Simulation summary

Formula  Space group  Case  Method  Remark  Result  observed
SiSn  Fm-3m  -  DFT (PBEsol)  -  mean atomic volume 22 A^3/atom  -
Ga2SeS  -  isolated sheet, -1% biaxial strain in its plane  DFT-LDA  doubtful  ionization potential (IP) 6.2 eV  -
CdI2-type hafnium(IV) selenide  -  +1.2% shear strain between [11-20] and [0001]  DFT (PBE)  doubtful: the gap is so narrow that the bands may be inverted  hole effective mass mh* harmonically averaged over directions 0.361 m_e  -
CuGe2ZrO5  P3m1  -  SevenNet-0 (machine-learned potential)  doubtful: it includes the strain energy of another functional's geometry  formation energy per atom -1.5 eV atom⁻¹  -
LiCdC12  P6/mmm, #191  -  PET-OMAD-S (machine-learned potential)  -  mean atomic volume 12 A^3/atom  -
Pb4Sn3Se7  R-3m  R-3m order with 14% unlike pairs  MACE-MPA-0 (machine-learned potential)  -  energy relative to the R-3m ordering with 43% unlike pairs -0.451 meV per atom  -
Na2GeO3  Cmc21  +3% biaxial strain in the (001) plane, other dimensions held  DFT (PBEsol)  -  calculated band gap 2.9 eV  -
CsCl-type LiHg  Pm-3m, #221  -  PBE+D3  -  average DOS within approximately ±0.2 eV of the Fermi level 0.296 states/eV per atom; average Fermi velocity 12.10 10⁵ m/s; Voigt–Reuss–Hill shear modulus 17.20 GPa; Hill Young's modulus EH 43.83 GPa; C11 44.03 GPa; C12 26.57 GPa  -
SnGeSi2O8  Immm  +2% uniaxial strain along [100]  PBE0@PBE  -  calculated band gap 5.1 eV  -
BaCaSn2O6  P4/mmm  -  DFT (PBEsol)  -  average electron effective mass 0.19 m_e  -
WMoS2Se2  P3m1, #156  -3.6% biaxial strain in the (0001) plane  GFN1-xTB (tight binding)  doubtful: it relaxed to a cell whose proportions differ from the given one's by over 8%  strain energy Es 29.85 meV per atom; mean in-plane stress σ∥ (positive = tensile) -7.812 GPa  -
CsFe12Zn  Fm-3c  -  DFT (PBE)  -  formation energy per atom 0.5 eV atom⁻¹  -
corundum (aluminum(III) oxide)  -  -  optB88-vdW  -  hole effective mass mh* harmonically averaged over directions 0.956 m_e  -
VGe3  Pm-3n  -1.5% uniaxial strain along [111]  DFT (PBEsol)  doubtful  DOS spin polarization near EF -39.39 %  -
GeSi2O6  C2  +1% biaxial strain in the (100) plane  HSE06@PBE  -  calculated minimum direct energy gap 6.466 eV  -
Mn3Ga  Pm-3n, #223  -0.5% uniaxial strain along [111]  DFT (r2SCAN)  doubtful  mean atomic volume 15 A^3/atom  -
indium monobromide  -  isolated sheet  DFT (r2SCAN)  -  ionization potential (IP) 5.4 eV  -
NaNbSe2  P63/mmc, #194  +2.4% biaxial strain in the (0001) plane  PBE0@PBE  -  calculated band gap 1.5 eV  -
Co2NiSi6  I4/mmm  -1% biaxial strain in the (001) plane  GFN1-xTB (tight binding)  -  mean atomic volume 14 A^3/atom  -
As  Pm-3m  -  PET-MAD-S 1.6 (machine-learned potential)  -  polycrystalline longitudinal sound velocity 4.197 km s⁻¹; polycrystalline transverse sound velocity 2.110 km s⁻¹; θD^el 259.7 K  As (R-3m): Debye temperature 285 K (approximate value)
HfZrGe2O8  I-4, #82  -  SevenNet-l3i5+D3(BJ) (machine-learned potential)  -  Voigt–Reuss–Hill shear modulus 86.56 GPa; Hill Young's modulus EH 229.6 GPa; C11 382.2 GPa; C12 174.7 GPa; C13 144.7 GPa; C33 308.9 GPa  -
cubic perovskite lead metastannate  -  -  DFT (PBEsol)  -  mean atomic volume 13 A^3/atom  PbSnO3 (Fd-3m): volume 15.39 Å³/atom (diffraction)
BaPtP  P213, #198  -  PET-OMat-S (machine-learned potential)  -  formation energy per atom -1.1 eV atom⁻¹  -
CdZnTe2  P3m1, #156  -  DFT (r2SCAN)  -  formation energy per atom -0.5 eV atom⁻¹  -
AlB3N3As  Pmm2  -  MACE-MPA-0+D3(BJ) (machine-learned potential)  -  mean atomic volume 12 A^3/atom  -
SnSi5Ge6  Pmm2, #25  -0.75% uniaxial strain along [010]  DFT (PBEsol)  -  mean atomic volume 22 A^3/atom  -
Al2AsP  P-4m2  +1.5% uniaxial strain along [001]  DFT-LDA  -  strain energy Es 1.184 meV per atom; uniaxial normal stress (compression negative) 1.247 GPa  -
sulvanite Cu3NbTe4  -  -  DFT (PBEsol)  -  wavenumber of the lowest-lying optical phonon at the Brillouin zone centre (negative if imaginary) 63.55 cm-1; direction-averaged optical dielectric constant 10.67; n_avg (long-wavelength limit, mean over directions) 3.266; birefringence Δn (ne − no) 0.000  -
MnMoN2  P-6m2  at 12 GPa  DFT (r2SCAN)  -  average DOS within approximately ±0.4 eV of the Fermi level 0.415 states/eV per atom; maximum local spin moment 2.820 μB  -
aluminium trichloride  C2/m, #12  -2.4% biaxial strain in the (001) plane  PBE+D3(BJ)  -  mean atomic volume 22 A^3/atom  unstrained AlCl3 (C2/m): volume 22.09 Å³/atom (diffraction)
lanthanum yttrium sulfide  P3m1, #156  +3.6% uniaxial strain along [0001]  DFT (PBE)  -  strain energy Es 3.432 meV per atom; uniaxial normal stress (compression negative) 1.258 GPa  -
Hf2TiCN2  P-3m1, #164  -  SevenNet-0 (machine-learned potential)  -  Voigt–Reuss–Hill shear modulus 128.4 GPa; Hill Young's modulus EH 338.0 GPa; C11 465.8 GPa; C12 219.9 GPa; C13 237.1 GPa; C33 438.5 GPa  -